DFT results

When the O(S) defect in CuAu-ordered copper aluminum sulfide (1 in 32) is calculated with SevenNet-0 (machine-learned potential), the energy of substitution is -1.5 eV.

We ran r²SCAN+SOC on the Si(Sb) defect (next to 3 Al and 1 Ga) in orthorhombic Ga5Al3Sb8 in Cmm2 (1 in 16) (remark: doubtful: it includes the strain energy of another functional's geometry) and found that its energy of substitution is 1.1 eV.

When orthorhombic SnPbGe4Si10 in Amm2 is calculated with mBJ, the strong-absorption onset (α = 10 μm⁻¹) is 2.289 eV, the optical reflectance for 589 nm light is 39.74 %, the real refractive index (589 nm) is 4.400, the extinction coefficient κ (λ = 589 nm) is 0.220, the real refractive index (193 nm) is 1.020 and the extinction coefficient κ (λ = 193 nm) is 2.576.

We ran DFT-PBEsol on the Rh(Zr)× defect in cubic MgZrRhNi in F-43m (32-atom cell, from the pure elements) and found that its E_f is 1.5 eV.

We ran DFT-PBEsol on the (010) surface of orthorhombic Fe4Co3PtNi2 in Amm2 (5.4 Å film) and found that its E_surf is 2.7 J/m².

We ran DFT-PBEsol on the (001) surface of orthorhombic Y6CoCu5 in Immm (14.4 Å film) and found that its E_surf is 1.1 J/m².

When Sr3Ta2TiO9 in P-3m1 is calculated with DFT-r2SCAN, the near-Fermi-level density of states (DOS, window half-width ≈ 0.4 eV) is 0.226 states/eV per atom.

We ran DFT-r2SCAN on a vanadium-for-titanium substitution in ilmenite nickel(II) titanate (1 in 8) (remark: not the ground state; doubtful) and found that its lattice constant a is 5.011 Å, its c is 13.73 Å, its mean dopant–neighbour distance over the 6 closest atoms is 1.949 Å and its relative change in mean atomic volume is -0.505 %.

Experimentally, Bi (phase not stated) has a mean surface energy of 0.501 J/m² (509 to 518 K). We ran DFT-r2SCAN on the (0001) surface of hexagonal bismuth in P6_3/mmc (10.4 Å film) and found that its E_surf is 0.3 J/m².

When the (110) surface of Fe5Pt2PdNi2 in Pmmm (8.5 Å film) is calculated with DFT-PBEsol, the average nearest-neighbor distance is 2.504 Å, the film thickness measured between the outermost atomic centers is 6.554 Å and the minimum nearest-neighbour distance is 2.421 Å.

When the Re(i)× defect in rhombohedral PbReF6 in R-3 (32-atom cell) is calculated with r²SCAN+rVV10 (remark: doubtful), the net spin magnetic moment per cell is 9 μ_B and the maximum site-projected spin moment is 1.751 μ_B.

When the (10-10) surface of hexagonal Ba2Mg6Sn3 in P-62m (15.1 Å film) is calculated with MVS, the electron work function is 3.0 eV.

We ran DFT-r2SCAN on the (110) surface of tetragonal Ta4NbMo5 in P4/mmm (9.0 Å film) (remark: doubtful) and found that its near-Fermi-level density of states (DOS, window half-width ≈ 0.2 eV) is 0.733 states/eV per atom.

When the (10-10) surface of Sc4RhInGa2 in R-3m (4.1 Å film) is calculated with DFT-PBEsol, the E_surf is 1.4 J/m².

We ran rVV10 on the (11-20) surface of rhombohedral TiVC in R3m (7.5 Å film) (remark: doubtful: it includes the strain energy of another functional's geometry) and found that its E_surf is 3.2 J/m².

We ran DFT-r2SCAN on Zn substituting for Nb in A15 Nb3Pt in Pm-3n (1 in 24) and found that its near-Fermi-level density of states (DOS, window half-width ≈ 0.4 eV) is 0.911 states/eV per atom.

When the (010) surface of monoclinic CsRb4F5 in C2/m (8.0 Å film) is calculated with MACE-MPA-0 (machine-learned potential), the E_surf is 0.3 J/m².

In the lab, In2O3 (Ia-3) shows an ionisation energy of 8.15 eV. When the (11-20) surface of corundum-type In2O3 in R-3c (8.3 Å film) is calculated with DFT-r2SCAN, the valence band maximum below the vacuum level is 6.8 eV.

We ran DFT-HSE06 on the P(Sb) defect (6-fold site) in a sheet of Bi2Sb2S3Se3 (1 in 12) (remark: doubtful) and found that its electron affinity χ is 4.3 eV.

We ran DFT-HSE06 on a (001)-cut slab of La3Ni3Ge2 (about 8 Å thick (on the ordered crystal's own axes), with Sc for the outermost La) and found that its calculated E_gap is 0.0 eV.

We ran DFT (LDA) on the (001) surface of tetragonal Sr2TcO4 in I4/mmm (19.2 Å film) and found that its electron work function is 2.3 eV.

When rhombohedral MgLa2SnO6 in R-3 is calculated with DFT-r2SCAN, the volume is 13 Å³/atom.

When the (110) surface of monoclinic Ti4AlSb in C2/m (6.8 Å film) is calculated with DFT-r2SCAN, the electron work function is 3.5 eV.

Experimentally, bulk HfIrGe (Pnma) has a band gap of 0 eV (a metal, no gap). We ran DFT-r2SCAN on the (11-20) surface of hexagonal HfIrGe in P6_3mc (10.6 Å film) and found that its calculated E_gap is 0.0 eV.

We ran PET-MAD-S 1.6 (machine-learned potential) on monoclinic Ca2Ir2Al3 in C2/m and found that its wavenumber of the lowest-lying optical phonon at the Brillouin zone centre (negative if imaginary) is 82.93 cm⁻¹.

We ran HSE06+D3 on a sheet of HfSn2S3Se3 in R3 (3 layers) and found that its calculated E_gap is 1.0 eV.

When monoclinic ZnCdSi2As4 in C2 is calculated with DFT-r2SCAN, the hole effective mass mh* harmonically averaged over directions is 0.203 m0 and the enthalpy of mixing ΔH_mix from the I-42d end members ZnSiAs2 and CdSiAs2 is 11.80 meV/atom.

When Fe substituting for Co (site 4 of 4) in CoCu in P3m1 (25% Fe) is calculated with HISS (remark: doubtful: the run may have ended in a false, metastable or unconverged electronic or spin state), the near-Fermi-level density of states (DOS, window half-width ≈ 0.4 eV) is 0.300 states/eV per atom, the spin polarisation near the Fermi level is -33.01 %, the net spin magnetic moment per cell is 8.77 μ_B and the maximum site-projected spin moment is 3.253 μ_B.

When the Ga(Si) defect (site 2 of 3) in orthorhombic La2Pt3SnSi4 in C222 (1 in 12) is calculated with AM05, the near-Fermi-level density of states (DOS, window half-width ≈ 0.4 eV) is 0.329 states/eV per atom.

We ran r²SCAN+D3(BJ) on monoclinic Zr2Sn3S3Se7 in Cm and found that its lattice constant a is 23.59 Å, its b lattice parameter is 3.758 Å, its c is 8.883 Å, its D_calc is 5.175 g/cm3, its average nearest-neighbor distance is 2.631 Å and its conventional-cell β is 104.5 deg.

When the (100) surface of tetragonal Ti2Ni2Al in P4/mbm (10.1 Å film) is calculated with MS-B86bl, the near-Fermi-level density of states (DOS, window half-width ≈ 0.2 eV) is 0.910 states/eV per atom.

We ran DFT-r2SCAN on orthorhombic BaCaSnAsP in Cmc2_1 and found that its volume is 30 Å³/atom.